First-principles data

HSE06 gives tetragonal CaRhP [I4_1md] a density of states within about 0.2 eV of the Fermi level of 0.367 states/eV per atom.

PBEsol+SOC predicts that tetragonal Mn2Sb [P4/nmm] (remark: not the ground state) has a computed band gap of 0.00 eV.

HSE06 gives rhombohedral TlFeB2O6 [R-3] (lattice fixed to that of InFeB2O6) a lowest optical phonon at the zone centre (negative if imaginary) of 145.2 cm⁻¹.

r²SCAN+rVV10 gives rhombohedral LiScSnPbO6 [R3] (remark: doubtful) a hole mass (harmonic mean over directions) of 2.308 m_e.

PBEsol gives Pt3Se4S4 [R3] a formation energy of -0.20 eV/atom.

r2SCAN predicts that ZnSnN2 [R-3m] has a computed smallest direct gap of 1.326 eV.

vdW-DF3-opt2 gives alpha-Ti [P63/mmc] (-0.8% uniaxial strain along [1-100]) a computed band gap of 0.00 eV. In the lab, unstrained Ti (P63/mmc) shows a band gap of 0 eV (a metal, no gap).

HSE03 predicts that monoclinic Pb3ZnSTe2Se [Pm] (uniaxial strain ∥ [001]: -1.2%) has a computed smallest direct gap of 1.107 eV.

HSE06 gives SrCaAgAs [F-43m] a formation energy of -0.74 eV/atom.

B3PW91 gives monoclinic SrLa2TiO6 [C2/m] a computed smallest direct gap of 5.132 eV.

r2SCAN predicts that cubic Zn2Sc6O [Fm-3m] (lattice fixed to that of Mg2Sc6O) (remark: without LO-TO splitting) has a highest zone-center phonon of 354 cm-1.

WC gives rutile VO2 a computed band gap of 0.00 eV. When VO2 (P21/c) is measured, the optical gap is 0.6 eV (threshold of d-d transitions, optical absorption).